Calculated properties

Formula  Symmetry  Theory  Mean atomic volume [Å^3/atom]  lab value
CuAuAg4  C2/m, monoclinic  HISS  16.8  -
ZrNbAl3Ga  R3m, rhombohedral  PBEsol  16.2  -
ordered In0.8Ga0.2Sb  R3m, rhombohedral  r2SCAN  34.0  -
FrRb3Br4  Cmmm, orthorhombic  r²SCAN+D3(BJ)+SOC  43.1  -
Mg2Zn2S3Se  P3m1  PET-OMat-S (machine-learned potential)  22.5  -
BaIn2O2  I41/amd  r2SCAN  23.5  -
FeGa  Pm-3m, cubic  HISS  14.2  FeGa (R-3m): volume = 13.33 Å³/atom (diffraction)
ordered CsLiCdTe1.5Se0.5  C2, monoclinic  PET-OMat-S (machine-learned potential)  34.0  -